DFT results

Calculations on Cu2Pt(NH3)2(CN)6 (space group P-3m1) with r2SCAN+rVV10 yield a theoretical least direct gap with spin-orbit coupling of 2.44 eV.
With r2SCAN+rVV10, we obtain for Cs2K3NaI6 (space group C2/m) a theoretical least direct gap with spin-orbit coupling of 4.00 eV.
Calculations on AcCuS2 (space group P21/c) with DFT (r2SCAN) yield a theoretical least direct gap with spin-orbit coupling of 1.56 eV.
Calculations on magnesium hafnate (space group Pnma) with DFT (r2SCAN) yield a theoretical least direct gap with spin-orbit coupling of 5.14 eV.
Calculations on Ca3CeTh2As6 (space group C2/m) with r2SCAN+rVV10 yield a theoretical least direct gap with spin-orbit coupling of 0.60 eV.
With DFT (r2SCAN), we obtain for Ba2Ag2TeSeF2 (space group P4mm) a theoretical least direct gap with spin-orbit coupling of 1.64 eV.
Calculations on CeTh2N4 (space group Pbam) with DFT (r2SCAN) yield a theoretical least direct gap with spin-orbit coupling of 1.32 eV.
With r2SCAN+rVV10, we obtain for Bi2TeSCl2 (space group P3m1) a theoretical least direct gap with spin-orbit coupling of 0.41 eV.
Calculations on ZrSnSe3 (space group Pnma) with r2SCAN+rVV10 yield a theoretical least direct gap with spin-orbit coupling of 0.85 eV. When ZrSnSe3 (Pnma) is measured, the band gap is 1.07 eV (orthorhombic needle-like phase, powder, diffuse reflectance).
Calculations on KAuCl3 (space group P2_1/c) with r2SCAN+rVV10 yield a theoretical least direct gap with spin-orbit coupling of 0.65 eV.
With r2SCAN+rVV10, we obtain for Cs2TlGaCl6 (space group Fm-3m) a theoretical least direct gap with spin-orbit coupling of 3.32 eV.
Calculations on Cs3Pb2PaTe6 (space group C2/m) with r2SCAN+rVV10 yield a theoretical least direct gap with spin-orbit coupling of 1.19 eV.
With r2SCAN+rVV10, we obtain for Rb2Ag2ThSe4 (space group C2/m) a theoretical least direct gap with spin-orbit coupling of 1.51 eV.
Calculations on HfTiFe2Rh2Al2 (space group P-4m2) with DFT (r2SCAN) yield a theoretical least direct gap with spin-orbit coupling of 0.34 eV.
Calculations on Li3BiZn2O6 (space group C2/m) with DFT (r2SCAN) yield a theoretical least direct gap with spin-orbit coupling of 2.10 eV.
With r2SCAN+rVV10, we obtain for hexagonal antiperovskite Ba3BiN a theoretical least direct gap with spin-orbit coupling of 0.74 eV.